Computed values

Q: What does AM05 give for K2NiF4-type SRO214?
A: The volume is 13 Å3/atom.
Experiment gives Sr2RuO4 (I4/mmm) a volume of 13.55 Å³/atom (100 K, diffraction).

Task: estimate the revTPSS result for B1 lanthanum monoselenide.
Answer: volume 28 Å3/atom
Measurements on it find a volume of 27.65 Å³/atom (diffraction).

Task: estimate the PBE0 result for wurtz-stannite CZSiS.
Answer: volume 18 Å3/atom
In the lab, it shows a volume of 18.26 Å³/atom (296 K, diffraction).

Task: estimate the revPBE+D3 result for half-Heusler hafnium nickel stannide (F-43m).
Answer: volume 18 Å3/atom
Measurements on HfNiSn (F-43m) find a volume of 18.76 Å³/atom (diffraction).

Q: What does r²SCANh give for fcc calcium metal (Fm-3m)?
A: The volume is 44 Å3/atom.
When Ca (Fm-3m) is measured, the volume is 43.63 Å³/atom (299 K, diffraction).

Task: estimate the AM05 result for V5Ge3 (I4/mcm).
Answer: volume 13 Å3/atom
In the lab, V5Ge3 (P63/mcm) shows a volume of 14.23 Å³/atom (diffraction).

Q: What does revTPSS give for CsTmZnTe3 (Cmcm)?
A: The volume is 36 Å3/atom.
As measured, it has a volume of 34.86 Å³/atom (153 K, diffraction).

Q: What does r2SCAN give for α-titanium (P63/mmc)?
A: The volume is 17 Å3/atom.
As measured, it has a volume of 17.66 Å³/atom (diffraction).

Task: estimate the vdW-DF2 result for MnIrSn (F-43m).
Answer: volume 21 Å3/atom
Measurements on MnIrSn (F-43m) find a volume of 19.69 Å³/atom (diffraction).

Task: estimate the PBE+D3 result for chalcopyrite CdSiAs2 (I-42d).
Answer: volume 24 Å3/atom

Q: What does PBEsol give for B33 HfPt?
A: The volume is 18 Å3/atom.
As measured, HfPt (Pm-3m) has a volume of 16.85 Å³/atom (diffraction).

Q: What does BEEF-vdW give for Pb3Bi2S6 (Cmcm)?
A: The volume is 27 Å3/atom.
Experimentally, it has a volume of 25.89 Å³/atom (diffraction).

Q: What does r²SCAN0 give for PtPb (P63/mmc)?
A: The volume is 22 Å3/atom.
In experiments on it, the volume is 21.49 Å³/atom (diffraction).

Task: estimate the SCAN result for lawsonite (CaAl2Si2O7(OH)2·H2O) (Cmcm).
Answer: volume 9 Å3/atom
Experimentally, it has a volume of 8.90 Å³/atom (diffraction).

Q: What does BEEF-vdW give for Cr3Si (Pm-3n)?
A: The volume is 12 Å3/atom.
In the lab, it shows a volume of 11.81 Å³/atom (diffraction).

Task: estimate the LAK result for Ni3Sn-type lanthanum trialuminide (P63/mmc).
Answer: volume 23 Å3/atom